Crystal, Space group, System, Functional, V/N [Å³ per atom], observed
ZrNbN2, Pmmn, -, PET-MAD-S 1.6 (machine-learned potential), 11.5, -
BaBi2S4, "R-3m, no. 166", -, DFT (LDA), 26.3, -
SrAgBi, "P6_3mc, no. 186", -, DFT (PBEsol), 28.2, SrAgBi (P63/mmc): volume = 29.10 Å³/atom (diffraction)
NbTa3, Immm, at 8 GPa, DFT (r2SCAN), 17.4, -